Simulation summary

the Na$_{3}$LaO$_{3}$ (0001) surface in No. 162 was studied in r2SCAN, where its ionisation energy equals 3.21 eV.
Within r2SCAN+rVV10, the HCl (1 0 0) surface in No. 36 is found to have an ionisation energy of 8.32 eV.
Within r2SCAN+rVV10, the CF$_{4}$ (1 0 -1) surface in No. 15 is found to have an ionisation energy of 10.81 eV.
Within r2SCAN+rVV10, the SiAsTe$_{3}$ (0001) surface in No. 148 is found to have an ionisation energy of 4.99 eV.
Within r2SCAN+rVV10, the (100) surface of Zn5In2Te8 in I-4m2 is found to have an ionisation energy of 5.41 eV.
The (0001) surface of YI3 in R-3 was studied in r2SCAN+rVV10, where its ionisation energy equals 6.79 eV.
Within r2SCAN+rVV10, the Mg$_{2}$CdTe$_{3}$ (0 1 0) surface in No. 9 is found to have an ionisation energy of 6.00 eV.
Within r2SCAN+U, NaGdTi2O6 (0 1 0) in Pmn21, no. 31 is found to have an ionisation energy of 6.90 eV.
Within r2SCAN, the Ni$_{6}$O$_{7}$ (1 0 4) surface in No. 2 is found to have an ionisation energy of 5.08 eV.
Within r2SCAN, the Li$_{2}$CaSiO$_{4}$ (0 0 1) surface in No. 121 is found to have an ionisation energy of 5.09 eV.
the K$_{2}$LiMnH$_{6}$ (10-10) surface in No. 164 was studied in r2SCAN, where its ionisation energy equals 1.94 eV.
Within r2SCAN, the (001) surface of scheelite-type ScVO4 in I41/a is found to have an ionisation energy of 8.12 eV.
Within r2SCAN, the cubic Rb$_{2}$Se (1 1 1) surface is found to have an ionisation energy of 3.15 eV.
the NdMgAsO (1 0 2) surface in No. 129 was studied in r2SCAN+rVV10 (remark: 4f levels left out), where its ionisation energy equals 3.92 eV.
Within r2SCAN, the SrCa$_{2}$Sb$_{2}$ (10-11) surface in No. 164 is found to have an ionisation energy of 3.57 eV.
Within r2SCAN+rVV10, the (001) surface of HoICl2 in C2/m (remark: 4f levels left out) is found to have an ionisation energy of 7.35 eV.
the TlGeS$_{2}$ (0 0 1) surface in No. 62 was studied in r2SCAN+rVV10, where its ionisation energy equals 5.31 eV.
the orthorhombic GeSe (1 0 0) surface was studied in r2SCAN+rVV10, where its ionisation energy equals 4.99 eV. In the lab, it shows an ionisation energy of 5.12 eV (orthorhombic layered, (100) face, UPS).
The (110) surface of LiYRuH6 in F-43m was studied in r2SCAN, where its ionisation energy equals 5.31 eV.
The (001) surface of LiAlTiO4 in P4322 was studied in r2SCAN, where its ionisation energy equals 6.44 eV.
the Ca$_{5}$Al$_{6}$O$_{14}$ (1 1 0) surface in No. 36 was studied in r2SCAN, where its ionisation energy equals 5.82 eV.
Within r2SCAN+rVV10, the RbPb$_{2}$F$_{5}$ (0 1 3) surface in No. 71 is found to have an ionisation energy of 6.41 eV.
Within r2SCAN, the (010) surface of GaAl2As3 in Cc is found to have an ionisation energy of 5.50 eV.
The (100) surface of Cu2SiSeS2 in Imm2 was studied in r2SCAN, where its ionisation energy equals 5.39 eV.
the Sc$_{2}$TeSe$_{2}$ (0 1 1) surface in No. 71 was studied in r2SCAN, where its ionisation energy equals 5.77 eV.
Within r2SCAN, the AgPF$_{6}$ (1 1 1) surface in No. 225 is found to have an ionisation energy of 7.94 eV.
Within r2SCAN+rVV10, the (100) surface of Ag2HgSnSe2S2 in C2 is found to have an ionisation energy of 5.39 eV.
the MgMo$_{3}$S$_{4}$ (0 1 0) surface in No. 2 was studied in r2SCAN+rVV10, where its ionisation energy equals 4.91 eV.
the RbZn$_{4}$As$_{3}$ (0 0 1) surface in No. 123 was studied in r2SCAN, where its ionisation energy equals 1.59 eV.
Within r2SCAN, the CaMg$_{2}$Sb$_{2}$ (10-11) surface in No. 164 is found to have an ionisation energy of 4.04 eV.
Within r2SCAN, the (100) surface of Ba4FeNbO8 in P21/c is found to have an ionisation energy of 2.42 eV.
Within r2SCAN, the (110) surface of cubic BAs in F-43m is found to have an ionisation energy of 5.28 eV.